Computed values

With DFT (PBEsol), we obtain for HfCo3B2 in P6/mmm a volume per atom of 9.9 Å^3/atom. In experiments on it, the volume is 10.27 Å³/atom (diffraction).
Calculations on Sr3Ga2As4 in C2/m with r2SCAN meta-GGA yield a volume per atom of 27.4 Å^3/atom.
Calculations on Ba5In in P4/mmm (+2% uniaxial strain along [100]) with DFT (PBEsol) yield a volume per atom of 51.6 Å^3/atom.
Calculations on Mg5Zr3 in I4/mmm (biaxially strained by -1.5% in the (001) plane) with HSE06 hybrid DFT yield a volume per atom of 21.7 Å^3/atom.
Calculations on Ti4MoGeSi2 in Imm2 (+2.4% biaxial strain in the (001) plane) with DFT (PBEsol) yield a volume per atom of 15.0 Å^3/atom.
Calculations on V4O9 in Pnma with r2SCAN meta-GGA yield a volume per atom of 11.6 Å^3/atom. As measured, it has a volume of 11.76 Å³/atom (diffraction).
Calculations on Y2ScRu9 in R-3m with r2SCAN meta-GGA yield a volume per atom of 16.9 Å^3/atom.
Calculations on sodium lanthanum titanate (NaLaTi2O6) in P4/mmm (biaxially strained by +2% in the (100) plane) with r2SCAN meta-GGA yield a volume per atom of 12.0 Å^3/atom.
With PET-OMat-S (machine-learned potential), we obtain for FeCu2Ga3 in P4/mmm a volume per atom of 13.1 Å^3/atom.
With HSE06 hybrid DFT, we obtain for α-magnesium pyrovanadate (uniaxial [010] strain of -3%) a volume per atom of 11.6 Å^3/atom. As measured, unstrained Mg2V2O7 (P21/c) has a volume of 11.74 Å³/atom (diffraction).
Calculations on CaCoF5 in C2/m with HSE06 hybrid DFT yield a volume per atom of 14.7 Å^3/atom.
With GFN1-xTB (tight binding), we obtain for HfPt8 in I4/mmm a volume per atom of 18.1 Å^3/atom.
With PET-OMat-S (machine-learned potential), we obtain for Sr2CuO2ClI in I4mm a volume per atom of 21.4 Å^3/atom.
Calculations on Ge2SnS3 in P-3m1 with B3LYP yield a volume per atom of 22.8 Å^3/atom.
Calculations on Ti2Al in Cmcm with r2SCAN meta-GGA yield a volume per atom of 16.5 Å^3/atom.
Calculations on KAuO2 in Cmcm with DFT (PBEsol) yield a volume per atom of 19.2 Å^3/atom. In experiments on KAuO2 (Pmmm), the volume is 15.75 Å³/atom (diffraction).